First-principles data

Q: What does DFT-PBEsol give for NaCd2InSe4 [I-42m]?
A: The calculated energy band gap is 0.91 eV.

Task: estimate the DFT-HSE06 result for YRhNi2 [C2/m, monoclinic] (remark: doubtful: it relaxed to a cell whose proportions differ from the given one's by over 8%).
Answer: calculated energy band gap 0.00 eV

Q: What does RS-DDH give for Mg2SeI2 [P-3m1, trigonal] (constrained to the Mg2SeBr2 lattice)?
A: The calculated energy band gap is 3.39 eV.

Task: estimate the DD-RSH-CAM+SOC result for SnSi3O8 [Immm].
Answer: calculated energy band gap 7.66 eV

Task: estimate the DD-r2SCANH result for α-GeTe [R3m] (+1% biaxial strain in the (0001) plane, other dimensions held).
Answer: calculated energy band gap 0.76 eV
Experiment gives unstrained GeTe (R3m) an optical gap of 0.8 eV (crystalline, approximate absorption edge, probably Burstein-shifted above the true gap).

Q: What does LAK give for TiAuAl [F-43m, cubic]?
A: The calculated energy band gap is 0.89 eV.

Task: estimate the DFT-r2SCAN result for K2PdO3 [C2/m, monoclinic].
Answer: calculated energy band gap 0.88 eV

Q: What does DFT-HSE06 give for Au2InAlS2Se2 [C2, monoclinic]?
A: The calculated energy band gap is 2.37 eV.

Q: What does PBE0 give for In2Ga3P4Sb [R3m, rhombohedral] ((0001) in-plane biaxial strain of -0.8%)?
A: The calculated energy band gap is 1.01 eV.

Task: estimate the DD-r2SCANH result for 2H-WSe2.
Answer: calculated energy band gap 1.52 eV
In experiments on it, the band gap is 1.3 eV (2H, time-resolved ARPES).

Task: estimate the rev-vdW-DF2 result for Ti3TaNb2W3Al3 [Cmm2].
Answer: calculated energy band gap 0.00 eV

Task: estimate the DFT-HSE06 result for BeHF [I212121].
Answer: calculated energy band gap 7.84 eV

Q: What does DFT-r2SCAN give for HfSnSe2Te2 [C2/m]?
A: The calculated energy band gap is 0.00 eV.

Q: What does GLLB-SC give for SnPb3Cl4I4 [P1, triclinic]?
A: The calculated energy band gap is 3.94 eV.

Q: What does DFT-HSE06 give for Cs2SeCl4Br2 [I4/mmm, tetragonal] ((001) in-plane biaxial strain of +3%)?
A: The calculated energy band gap is 2.90 eV.

Task: estimate the optB88-vdW result for Ta3NbAsBi3 [Cm].
Answer: calculated energy band gap 0.00 eV